Computed values

GaGe₃ (space group I4̄2d, No. 122)
functional: r²SCAN+rVV10
average volume per atom: 22.8 Å3/atom

Ti₂Nb₄Cd₄Al₂C₃ (space group R3̄m, No. 166)
functional: r²SCAN+rVV10
average volume per atom: 15.7 Å3/atom

InAl₄Sb₅ (space group Imm2, No. 44)
functional: r²SCAN+rVV10
average volume per atom: 30.2 Å3/atom

CuSc₇O₁₂ (space group R3̄, No. 148)
functional: DFT (r2SCAN)
average volume per atom: 11.7 Å3/atom

SrAl₂Si₃S₁₀ (space group P4/mcc, No. 124)
functional: r²SCAN+rVV10
average volume per atom: 24.8 Å3/atom

MgGeO3 (space group R3c)
functional: DFT (r2SCAN)
average volume per atom: 9.5 Å3/atom
experimental value: MgGeO3 (C2/c): volume = 10.88 Å³/atom (293 K, diffraction)

CuAlCOCl₄ (space group P1̄, No. 2)
functional: r²SCAN+rVV10
average volume per atom: 22.6 Å3/atom
experimental value: volume = 24.41 Å³/atom (298 K, diffraction)

CaSnTeO₆ (space group P312, No. 149)
functional: DFT (r2SCAN)
average volume per atom: 13.4 Å3/atom

MnAlTi₅TaO₁₆ (space group P2, No. 3)
functional: r²SCAN+U
average volume per atom: 10.1 Å3/atom

Sc₂GaHfSe₆ (space group C2/m, No. 12)
functional: r²SCAN+rVV10
average volume per atom: 26.2 Å3/atom

Ga₂Mo₃O₁₂ (space group R3̄, No. 148)
functional: DFT (r2SCAN)
average volume per atom: 16.4 Å3/atom

ScTaC₂ (space group P6₃/mmc, No. 194)
functional: DFT (r2SCAN)
average volume per atom: 11.7 Å3/atom